## tetragonal B2AsP [#122], start: r²SCAN
GW (G0W0 from r2SCAN) results
calculated band gap: 2.0 eV

## LaCuAs2 [P4/nmm]
PBEsol results
volume: 20 Å³ per atom

## Nb2TcRhAs2 [P21/m], (10-1) surface
PET-MAD results
adsorption energy of whole N2 by a learned potential, which relaxed the structures: -0.95 eV

## NaThBi4 [Cmcm]
r2SCAN+rVV10 results
calculated band gap: 0.0 eV

## deuterium in Rh-doped Cu (220 ppm Rh, 160 °C)
PBE results
migration barrier: 0.341 eV
trap's binding energy: 0.194 eV

## trigonal GeS [#164]
r2SCAN+D4 results
volume: 26 Å³ per atom
experiment: GeS (Pnma): volume 20.54 Å³/atom (diffraction)

## trigonal YGaBr [#164]
r2SCAN+rVV10 results
volume: 26 Å³ per atom

## cubic CeRe2 [#227]
PBE results
volume: 19 Å³ per atom

## Si: silicon with 1 B, 1 P and 1 H added, and 1 Si removed, in charge state +1, structure 20c8e2
Our DFT code (PBEsol) results
energy from the start: -0.71 eV

## rhombohedral Sr2NI [#166]
r2SCAN+rVV10 results
density: 4.94 g/cm³
energy above competing phases: -82 meV/atom
cohesive energy: 3.88 eV/atom

## Na2SnTeO6 [R3]
r2SCAN+rVV10 results
net moment: 0.0 μB per atom

## tetragonal KAuSn3 [#107]
PBE results
net moment: 0.0 μB per atom

## NiTaNbSe6 [R3m]
r2SCAN+rVV10 results
energy of formation: -0.7 eV per atom

## rhombohedral In3Te2Se2 [#166]
optB86b-vdW results
net moment: 0.0 μB per atom

## monoclinic HgGa2SeS3(001) [#3]
r2SCAN+rVV10 results
semilocal ionisation energy: 6.85 eV
semilocal electron affinity: 5.15 eV

## orthorhombic CuAlTe2 [#65]
HSE06 results
calculated band gap: 1.6 eV
experiment: CuAlTe2 (I-42d): band gap 2.06 eV

## Tl2C2O5 [C2/c]
r2SCAN+rVV10 results
volume: 15 Å³ per atom

## monoclinic Rb2ZrO3 [#12]
r2SCAN+rVV10 results
volume: 17 Å³ per atom

## gallium-doped germanium with a dopant concentration of 10^20.35 cm⁻³, grown at 400 °C under a hydrogen partial pressure of 10^−1 bar and subsequently annealed at 300 °C
Our DFT code (r2SCAN) results
remark: in holes, at the solubility limit
log10 of the doping limit per cm³: 20.58

## InAs incorporating 47% GaAs and 10^16.1 zinc atoms per cm³, grown at 500 °C with anion share 0.2 under a hydrogen pressure of 10^−1 bar and subsequently heat-treated at 400 °C
Our DFT code (r2SCAN) results
remark: an upper limit
log10 of the compensating charge per cm³: 12

## rhombohedral CsLaSe2 [#166]
r2SCAN+rVV10 results
shear modulus: 20 GPa
Young's modulus: 50 GPa

## 4H-SiC co-doped with Al (10^17.6 cm⁻³) and Ge (10^19.8 cm⁻³) and grown at 1400 °C with an anion share of 1
VASP (PBEsol with hybrid band edges) results
log10 of the holes per cm³: 15.69
log10 of the compensating charge per cm³: 12.21
supersaturation: -0.0354 eV

## orthorhombic Cs2HfO3 [#64]
HSE06 results
net moment: 0.0 μB per atom

## RaBeSe2 [C2/m], (110) surface
r2SCAN+rVV10 results
remark: perhaps lowered by a distortion
surface energy: 0.4 J/m²